hybrid DFT (HSE06) gives AlPd₂ (Cmc2₁) (using the Au₂Al cell parameters) (remark: doubtful: it relaxed to a cell whose proportions differ from the given one's by over 8%; without LO-TO splitting) a highest-frequency Γ mode without LO–TO splitting of 267 1/cm.
hybrid DFT (HSE06) predicts that GaAgRhMg (F4̄3m) has a lowest optical-branch frequency at the BZ center (negative for an imaginary mode) of 106.4 1/cm.
In the lab, unstrained ZnTe (cubic, F-43m) shows a band gap of 2.26 eV (300 K). DFT (r2SCAN) gives cubic ZnTe (under uniaxial strain of +0.5% in the [111] direction) a calculated Eg of 1.76 eV.
hybrid DFT (HSE06) predicts that Cu₃P₂ (P4̄m2) has a calculated Eg of 0.00 eV.
DFT (PBEsol) gives Sc2InC (R3m) (remark: without LO-TO splitting) a highest-frequency Γ mode without LO–TO splitting of 507 1/cm.
hybrid DFT (HSE06) predicts that AlTlBa₂O₅ (Imma) has a calculated Eg of 0.54 eV.
DFT (r2SCAN) gives GaAuSTe (Cc) a transverse acoustic velocity vT in polycrystalline form of 1.468 km/s and a θD from the mean sound velocity of 163.6 K.
hybrid DFT (HSE06) gives BiGd₂O₂ (I4/mmm) (uniaxial ε_[001] = +1%, ε⊥ = 0) a calculated Eg of 0.00 eV.
HISS predicts that ScGd₃O (Pm3̄m) (3 GPa) (remark: not the ground state) has a calculated Eg of 0.00 eV.
PET-MAD-S 1.6 (machine-learned potential) predicts that HfGeP (P4/nmm) has an isotropic shear modulus μ (Hill approximation) of 67.94 GPa, an aggregate Young's modulus Y (VRH) of 170.4 GPa, an elastic stiffness c11 of 217.8 GPa, an elastic stiffness c12 of 61.33 GPa, an elastic stiffness c13 of 63.86 GPa and an elastic stiffness c33 of 225.1 GPa.
In experiments on Bi2Se2Te (R-3m), the volume is 29.43 Å³/atom (diffraction). r2SCAN+D3(BJ) predicts that skippenite (Bi₂Se₂Te) has a cell volume per atom of 30.8 Å^3/atom.
r2SCAN+rVV10 gives In₃Pd₂Cu (P3̄m1) a cell volume per atom of 16.9 Å^3/atom.
hybrid DFT (HSE06) gives CuSc₂Mg₂ (I4/mmm) (under uniaxial strain of -1.5% in the [100] direction) a calculated Eg of 0.00 eV.
DFT (LDA) gives TeSe₂ (Cmmm) a calculated Eg of 0.00 eV.
hybrid DFT (HSE06) gives ordered Bi₂S₂.₅Te₀.₅ (C2/m) a formation energy from the elements of -0.24 eV per atom.
GAM predicts that SnCdAsSb (Cm) has a calculated Eg of 0.00 eV.
DFT (r2SCAN) gives Sn₂Pb₂SSe₃ (Pmm2) a formation energy from the elements of -0.53 eV per atom.
r2SCAN-L gives MgZn3Se4 (P-43m) a formation energy from the elements of -0.93 eV per atom.
r2SCAN+SOC gives ScZr4TaSi4 (P4/m) (remark: doubtful: it includes the strain energy of another functional's geometry) a formation energy from the elements of -0.88 eV per atom.
PET-MAD-S 1.6 (machine-learned potential) predicts that In2S (R-3m) has a cell volume per atom of 25.9 Å^3/atom.
PET-OMAD-S (machine-learned potential) predicts that Ba3CaS4 (Cmmm) has a formation energy from the elements of -2.09 eV per atom.
r2SCAN+D3(BJ) gives Li2Ca2AsP (P-4m2) a static dielectric constant ε0 of 9.6.
DFT (PBEsol) gives LaBi4AgS8 (R3m) (on the lattice of LaIn4AgS8) (remark: without LO-TO splitting) a highest-frequency Γ mode without LO–TO splitting of 368 1/cm.
rVV10 predicts that NbTaS₂Se₂ (P3m1) has a density of states N(E) averaged over approximately EF ± 0.2 eV of 0.898 states/eV per atom.
DFT (LDA) gives Au5Pt (P4/mmm) a calculated Eg of 0.00 eV.
DFT (PBEsol) predicts that Mg4ZnSSe4 (R3m) has a hole effective mass (harmonic mean over directions) of 0.455 m_0.
HSE12s gives HgZn₂SeTe₂ (Cm) a calculated Eg of 1.20 eV.
DFT (PBEsol) gives Zn₃Hg₂S₄Se (I4̄m2) (remark: doubtful: two programs disagree under PBEsol) a direction-averaged lattice contribution to the thermal conductivity at 300 K of 1.088 W/mK and a lattice thermal conductivity (κxx + κyy + κzz)/3 at 300 K with one isotope per element of 1.117 W/mK.
GAM predicts that CaS₃ (Aea2) (-0.75% biaxial strain parallel to (001)) has a cell volume per atom of 23.4 Å^3/atom.
DFT (PBEsol) gives Rb2AuBr (R-3m) (on the lattice of Rb2AuCl) (remark: without LO-TO splitting) a highest-frequency Γ mode without LO–TO splitting of 99 1/cm.
BEEF-vdW gives ZrS₂Br₂ (C2/m) (under biaxial strain of +2% in the (001) plane, other dimensions fixed) a strain-induced change in total energy of 4.908 meV per atom and an average in-plane stress (σxx + σyy)/2 (tensile > 0) of 1.398 GPa.
r2SCAN+D3(BJ)-ATM predicts that IrO₂ (P4₂/mnm) has a density of states N(E) averaged over approximately EF ± 0.2 eV of 0.476 states/eV per atom.